DFT results

SevenNet-0 (machine-learned potential) gives Ca2FeVO6 [#123] an arithmetic mean of the Voigt and Reuss shear moduli of 72.00 GPa, an isotropic Young's modulus in the Voigt–Reuss–Hill (VRH) scheme of 185.5 GPa, a C11 of 250.0 GPa, a C12 of 83.25 GPa, a C13 of 99.03 GPa and a C33 of 250.5 GPa.

DFT-PBE predicts that Li3PS2Se2 [#113] (Cmm2-type order, 29% pairs of dissimilar atoms) (remark: doubtful: the cells may differ in a second way, such as a distortion that only some of them made, so their differences needn't come from the stated change) has a crystallographic density D_x of 2.632 g/cm^3, a ⟨d_NN⟩ of 2.291 angstrom, a lattice constant a of 6.166 angstrom and a lattice parameter c of 9.088 angstrom.

DFT-PBEsol predicts that Y4PdGe8 [#25] (at a pressure of 5 GPa) has an electronic DOS in a window of about ±0.4 eV centered on the Fermi energy of 0.370 states/eV per atom.

In experiments on unstrained SiO2 (P3221), the highest zone-centre phonon is 1157 cm⁻¹ (1.5 K, infrared reflectivity fit). DFT-PBEsol predicts that alpha-quartz SiO2 [P3121] (-2.4% biaxial strain in the (0001) plane) (remark: without LO-TO splitting) has a highest optical phonon frequency at Γ of 1135 cm^-1.

GW (G₀W₀@LDA) predicts that tetragonal PbTiO3 [P4mm] has a calculated VBM–CBM gap of 3.49 eV.

AM05 predicts that BaSrHf2O6 [#123] (P4/mmm-type order, 67% pairs of dissimilar atoms) has a calculated VBM–CBM gap of 3.55 eV.

DFT-PBEsol predicts that Ba3SrZr2Nb2O12 [#107] (uniaxially strained by -0.5% along [001]) has a strain averaged over the two transverse directions of 0.110 %.

When unstrained ZrTiO4 (alloy, Pbcn) is measured, the band gap is 3.65 eV (diffuse reflectance at room temperature). GW (G₀W₀@PBEsol) predicts that ZrTiO4 [#119] (uniaxially strained by +1% along [110]) has a calculated direct band gap of 4.176 eV.

DFT-PBEsol predicts that Ni4Sn3Si [#6] has a heat of formation of -0.31 eV per atom.

MACE-MPA-0 (machine-learned potential) gives HfMoN2 [#174] (uniaxially strained by +3% along [0001]) an E_strain of 7.503 meV/atom and a longitudinal stress in uniaxial tension (+) or compression (−) of 6.769 GPa.

DFT-r2SCAN predicts that ZrNbN2 [#2] has a crystallographic density D_x of 7.779 g/cm^3 and a ⟨d_NN⟩ of 2.229 angstrom.

rev-vdW-DF2 gives GeF2 [#19] (uniaxially strained by +4.5% along [001]) a direction-averaged hole mass m_h (harmonic mean) of 2.381 m0, an E_strain of 1.722 meV/atom and a longitudinal stress in uniaxial tension (+) or compression (−) of 1.097 GPa.